At the PET-OMAD-S (machine-learned potential) level, CsCl-type caesium bromide (Pm-3m, No. 221) ((110) in-plane biaxial strain of -1.6%) shows a volume of 37 Å³ per atom. According to r²SCAN, c-boron nitride has a volume of 6 Å³ per atom. Experiment gives it a volume of 5.91 Å³/atom (diffraction).